Simulation summary

C2Hf3S2Ti (space group P-3m1) by PBEsol -> volume 13.9 Å³/atom
C3SiTaV (space group P3m1), under uniaxial strain of -0.5% in the [1-100] direction by r2SCAN -> volume 11.9 Å³/atom
Ca3LaPd4 (space group P4/mmm) by SOGGA -> volume 21.5 Å³/atom
La3SnO2 (space group I4/mmm) by PBEsol -> volume 22.9 Å³/atom
CoMo5Ti2 (space group Pmmm), under uniaxial strain of +2% in the [100] direction by r2SCAN -> volume 15.2 Å³/atom
As2CuO6 (space group P-1), under uniaxial strain of -2.4% in the [010] direction by rev-vdW-DF2 -> volume 13.7 Å³/atom
HfMoSe3Te (space group P3m1) by r2SCAN+rVV10 -> volume 24.0 Å³/atom
NiPdRh4Zr2 (space group Cmmm) by PBEsol -> volume 14.7 Å³/atom
PbCdSe2 (space group P3m1), at 8 GPa by HSE06 -> volume 28.7 Å³/atom
BaO8PbSc4 (space group F-43m) by OFR2 -> volume 14.5 Å³/atom
C7H7BrN2O (space group P-1) by r2SCAN+D3(BJ) -> volume 10.4 Å³/atom; vs experiment: volume 10.96 Å³/atom (295 K, diffraction)
FeGaMnMo (space group P-43m) by PBEsol -> volume 12.1 Å³/atom